Simulation summary

CsCl-type AlIr / AM05 / ⟨v_F⟩: 3.986 10⁵ m/s / direction-averaged Drude plasma frequency: 4.344 eV / ρ × λ (directional average): 23.38 10⁻¹⁶ Ω m²
GaYN₂ (space group P-4m2), -3% (001) biaxial strain / DFT (LDA) / hole effective mass (harmonic mean over directions): 1.260 m₀
AlSb (space group F-43m) / PET-OMat-S (machine-learned potential) / volume per atom: 30.2 Å³/atom [lab value: volume = 28.86 Å³/atom (diffraction)]
hcp rhenium (space group P6₃/mmc), at p = 8 GPa / PET-OMAD-S (machine-learned potential) / volume per atom: 14.2 Å³/atom [lab value: Re (P63/mmc) at ambient pressure: volume = 14.71 Å³/atom (diffraction)]
L12 ScGa3 (space group Pm-3m), -2.25% biaxial strain in the (111) plane / DFT (PBEsol) (remark: doubtful) / λ_e-ph: 0.472 [lab value: unstrained ScGa3 (Pm-3m): electron–phonon coupling constant = 0.45 (by McMillan's formula, inverted McMillan formula from Tc and the Debye temperature)]
zinc blende ZnO, +2.25% (001) biaxial strain / DFT (PBEsol) / Hill-averaged shear modulus G_H: 39.23 GPa / Young's modulus E in the Hill approximation: 107.6 GPa / strain energy: 3.032 meV per atom / Poisson's ratio ν_H in the Hill approximation: 0.372 / polycrystalline longitudinal elastic wave velocity v_l: 5.810 km s⁻¹ [lab value: unstrained ZnO (P63mc): Young's modulus = 127 GPa, Poisson's ratio = 0.348 (ceramic, 298 K, 1.8% porosity), longitudinal speed of sound = 6350 m/s, or 6.35 km/s; unstrained ZnO (wurtzite, P63mc): shear modulus = 45 GPa]
carbon (space group Fd-3m), +0.8% (001) biaxial strain / DFT (PBEsol) / hole effective mass (harmonic mean over directions): 0.336 m₀ / strain energy: 1.671 meV per atom / avg. in-plane stress (+ = tension): 9.175 GPa [lab value: unstrained C (diamond, Fd-3m): hole mass = 1.1 m_e (300 K)]
Mo₃W (space group P4/mmm) / PET-OMat-S (machine-learned potential) / E_f: -0.01 eV atom⁻¹